## MgZnO2 [R-3m]
LDA+U results
remark: without LO-TO splitting
highest phonon wavenumber at q = 0 (without LO–TO splitting): 577 cm^-1

## rock-salt CaSe, ε_biax = -3% in the (001) plane
PBEsol results
remark: without LO-TO splitting
highest phonon wavenumber at q = 0 (without LO–TO splitting): 222 cm^-1
experimental value: unstrained CaSe (Fm-3m): highest zone-centre phonon = 168 cm⁻¹ (single crystal, infrared reflection)

## Ag2CuSn [Fm-3m]
PBEsol results
remark: without LO-TO splitting
highest phonon wavenumber at q = 0 (without LO–TO splitting): 148 cm^-1

## Lu [P6_3/mmc]
PBE results
remark: without LO-TO splitting
highest phonon wavenumber at q = 0 (without LO–TO splitting): 122 cm^-1